Simulation summary

r²SCAN run on tetragonal intermetallic BaMgIrGa2 (P4/mmm) finished: bulk modulus K = 74 GPa
r²SCAN run on orthorhombic intermetallic Y2CoRuGa (Imm2) finished: bulk modulus K = 96 GPa
r²SCAN run on orthorhombic intermetallic SrCaPd2Sn4 (Amm2) finished: bulk modulus K = 59 GPa
r²SCAN run on orthorhombic intermetallic MgZrZnSn (Pmmm) finished: bulk modulus K = 86 GPa
r2SCAN+rVV10 run on orthorhombic Sb2Se3 (Pnma) finished: bulk modulus K = 21 GPa; vs experiment: bulk modulus = 32.7 GPa (powder, pressure-volume equation of state)
r²SCAN run on CaCu5-type GdFe5 (P6/mmm) finished: bulk modulus K = 117 GPa
r²SCAN run on UNi2 (P63/mmc) finished: bulk modulus K = 147 GPa
r²SCAN run on tetragonal intermetallic Er2Os3Ga10 (P4/mbm) finished: bulk modulus K = 143 GPa
r2SCAN+rVV10 run on tetragonal La2YSnN (lanthanum yttrium tin nitride) (P4/mmm) finished: bulk modulus K = 82 GPa
r2SCAN+rVV10 run on cubic ordered InAs0.25P0.75 (P-43m) finished: bulk modulus K = 68 GPa
r²SCAN run on trigonal RhSi4 (rhodium silicide) (P3121) finished: bulk modulus K = 139 GPa
r²SCAN run on orthorhombic Sr4RhNbO8 (strontium rhodium niobium oxide) (Cmmm) finished: bulk modulus K = 141 GPa
r²SCAN run on rhombohedral intermetallic Zr2Pd3Au3 (R32) finished: bulk modulus K = 170 GPa
r²SCAN run on hexagonal LaCo6As4 (lanthanum cobalt arsenide) (P-6m2) finished: bulk modulus K = 104 GPa
r²SCAN run on tetragonal intermetallic Mg5Zr3 (P4/mmm) finished: bulk modulus K = 56 GPa
r²SCAN run on SrPd(SeO3)2 (C2/c) finished: bulk modulus K = 49 GPa